Simulation summary

SCAN+rVV10 predicts that MgS (P42/mnm) has a cell volume per atom of 23.2 A^3/atom. When MgS (Fm-3m) is measured, the volume is 17.61 Å³/atom (diffraction).
r2SCANh predicts that KOsF6 (potassium osmium fluoride) (R-3) has a calculated E_gap of 3.23 eV.
GW (G0W0@HSE06) predicts that BaPbBiTaO6 (Cm) has a calculated E_gap of 3.19 eV.
r2SCAN predicts that ordered Sn0.25Si0.25Ge0.5 (R3m) (at 0.5 GPa) has a cell volume per atom of 24.7 A^3/atom.
HSE06+D3(BJ) predicts that BaAl2SnO6 (barium aluminum tin oxide) (P-3m1) has a CBM effective mass of 0.44 m_0.
r2SCAN predicts that Li2CdSnS4 (I-42m) (+3% biaxial strain in the (001) plane) has a total energy per atom referenced to zero strain of 6.629 meV/atom and an average in-plane stress (tensile positive) of 1.511 GPa.
PBEsol gives Na4Br3Cl (Amm2) an orientationally averaged effective hole mass (harmonic average) of 2.110 m_0 and a highest phonon frequency at q = 0 for the cell used in the calculation of 196.2 cm⁻¹.
HSE06+D3(BJ) gives TaV3S4Se4 (P3m1) a calculated E_gap of 0.00 eV.
LDA gives fluorite-type SrF2 (Pnma starting geometry) a ΔH_f of -4.18 eV/atom. As measured, it has a formation enthalpy of -1215 kJ/mol, or -4.198 eV/atom (298 K).
PET-OMat-S (machine-learned potential) predicts that the Fe-Co-Ni compound Fe6Co3Ni (Amm2) has a ΔH_f of 0.00 eV/atom.
PBEsol gives the Sr-Mg-Bi compound SrMg2Bi2 (P-3m1) a ΔH_f of -0.62 eV/atom.
r2SCAN gives the Ni-In compound Ni3In (Pm-3m) (uniaxial [110] strain of +1%) a calculated E_gap of 0.00 eV. In experiments on unstrained Ni3In (P63/mmc), the band gap is 0 eV (a metal, no gap).